First-principles data

Within HSE06 hybrid DFT, Ga₃PAsSb [Cm] is found to have a theoretical energy gap of 0.93 eV.

Measurements on TiSe (P63/mmc) find a volume of 17.06 Å³/atom (diffraction). Within DFT (PBEsol), TiSe [P63/mmc] is found to have a cell volume per atom of 16.5 Å³/atom.

Experiment gives AlSb (F-43m) a band gap of 1.63 eV (300 K, bulk). Within r2SCAN meta-GGA, rock-salt AlSb [Fm-3m] is found to have a theoretical energy gap of 0.00 eV.

Within r2SCAN meta-GGA, HFeO2 [Cmcm] (remark: not the ground state) is found to have a net magnetic moment μ of 1.24 μB per atom.

In2AlGaO6 [Cm] (+1.6% biaxial strain in the (001) plane) was studied in LAK, where its theoretical lowest direct bandgap equals 2.621 eV.

Within r2SCAN meta-GGA, cubic Cs3Sb [Fm-3m] (-2% uniaxial strain along [110]) is found to have a conduction-band effective mass of 0.23 mₑ.

LiCaZn₂ [F4̄3m] was studied in MACE-MPA-0 (machine-learned potential), where its isotropic shear modulus μ (Hill approximation) equals 7.36 GPa, its VRH Young's modulus equals 20.76 GPa, its elastic constant C11 equals 54.69 GPa, its elastic constant C12 equals 30.03 GPa, its elastic constant C44 equals 5.14 GPa and its Poisson's ratio (Hill) equals 0.410.

Within PBE+U, Li₂HfMoO₆ [R3̄] is found to have a hole effective mass (harmonic mean over directions) of 1.712 mₑ.

Within PET-OMAD-S (machine-learned potential), zinc silicon nitride [R3m] (-2.25% uniaxial strain along [11-20], other dimensions held) is found to have a ΔE vs. the undeformed cell of 5.644 meV per atom and a tension-positive uniaxial stress of -7.749 GPa.

Within PBE+D3(BJ), ordered Ga₀.₇₅Al₀.₂₅P [Pmm2] is found to have a hole effective mass (harmonic mean over directions) of 0.245 mₑ.

Mg₄Ta₂Se₉ [P3̄c1] was studied in DFT-LDA, where its theoretical energy gap equals 0.40 eV.

VNbS4 [Cmmm] was studied in DFT (PBEsol), where its E_form equals -0.89 eV atom⁻¹.

Experimentally, unstrained Si3N4 (c (cubic), Fd-3m) has a band gap of 4.8 eV. willemite-II silicon nitride (+3% biaxial strain in the (111) plane) was studied in PBE0@PBE, where its theoretical lowest direct bandgap equals 5.754 eV.

WVSeTe₃ [P3m1] (+1.2% biaxial strain in the (0001) plane) was studied in optB88-vdW, where its net magnetic moment μ equals 0.16 μB per atom.

Within optB88-vdW, In2GaSe2S2 [P3m1] is found to have a DOS within ~0.2 eV of EF of 0.432 states/eV per atom.

Within EAM (force field), ZrW₂Mo [P2/m] (at 10 GPa) is found to have a cell volume per atom of 16.3 Å³/atom.

Within PBE+D3(BJ), BiAsS₂ [P3m1] is found to have a cell volume per atom of 23.3 Å³/atom.

Within DFT (PBEsol), CoPt₂NiSi₄ [Pm] (+6.75% shear strain between [001] and [010]) is found to have an average nearest-neighbor distance of 2.297 angstrom, a minimum first-shell distance around Pt of 2.370 angstrom and a longest Pt bond length in the first coordination shell of 2.911 angstrom.

AlGa₂SbAs₂ [P3m1] (+3% biaxial strain in the (10-10) plane, other dimensions held) was studied in PET-MAD-S 1.6 (machine-learned potential), where its ΔE vs. the undeformed cell equals 19.36 meV per atom and its half-trace of the in-plane stress tensor (compression negative) equals 3.926 GPa.

Within DFT-LDA, Ba₂InBi [Amm2] (+1.2% shear strain between [100] and [001]) is found to have a DOS within ~0.2 eV of EF of 0.646 states/eV per atom and a mean carrier speed at the Fermi energy of 3.081 10⁵ m/s.

Within AM05, CuGe₂ [I4/mmm] (remark: doubtful: it includes the strain energy of another functional's geometry) is found to have an E − E(Fmmm) of 150.5 meV per atom.

Within rigid-ion Morse (force field), Sr₃ZrTi₂O₉ [Cmmm] is found to have an isotropic shear modulus μ (Hill approximation) of 96.87 GPa, a VRH Young's modulus of 244.6 GPa, a Poisson's ratio (Hill) of 0.262, a longitudinal wave velocity of the polycrystalline aggregate of 7.667 km/s, an aggregate shear-wave velocity VS of 4.352 km/s and a Debye temperature from elastic constants of 615.0 K.

ordered Na₀.₄Li₀.₆F [I4/mmm] was studied in DFT (PBE), where its E_form equals -2.81 eV atom⁻¹.

Within DFT-LDA, In₂GaAlN₄ [P3m1] (+0.5% biaxial strain in the (0001) plane) is found to have a theoretical lowest direct bandgap of 0.531 eV.

Pt4GeV [P-6m2] (+2.4% biaxial strain in the (0001) plane, other dimensions held) was studied in r2SCAN meta-GGA (remark: doubtful: the average over energy may be far from the value at the Fermi level itself, and can even change the other way), where its DOS within ~0.2 eV of EF equals 0.840 states/eV per atom.

NaZn₂Ge₂ [I4/mmm] (at 0.5 GPa) was studied in DFT (PBE), where its DOS within ~0.2 eV of EF equals 0.204 states/eV per atom.

Measurements on SiC (P63mc) find a band gap of 3.33 eV (2H). wurtzite silicon carbide (started as wurtzite) was studied in DFT (PBE), where its theoretical energy gap equals 2.29 eV.

LaTeF [P4/nmm] was studied in PET-MAD-S 1.6 (machine-learned potential), where its bulk elastic modulus equals 71 GPa.

Within revPBE+D3(BJ), Rb₅NaSe₃ [P6̄2m] (remark: doubtful) is found to have a hole effective mass (harmonic mean over directions) of 0.879 mₑ.

Cu₂CdPbTe₄ [I4̄2m] was studied in PET-OMat-S (machine-learned potential), where its min. optical phonon freq. at Γ (imag. as negative) equals 39.15 1/cm.

Within MACE-MPA-0 (machine-learned potential), inverse trirutile Mn₂TeO₆ [P4₂/mnm] (-3% uniaxial strain along [110]) is found to have a ΔE vs. the undeformed cell of 5.413 meV per atom and a tension-positive uniaxial stress of -4.453 GPa.

WHfO₄ [Cmmm] was studied in DFT (PBE), where its cell parameter a equals 6.824 angstrom, its unit-cell parameter b equals 6.998 angstrom, its c lattice constant equals 3.066 angstrom, its density ρ equals 9.670 g/cc, its average nearest-neighbor distance equals 2.045 angstrom and its minimum first-shell distance around W equals 2.018 angstrom.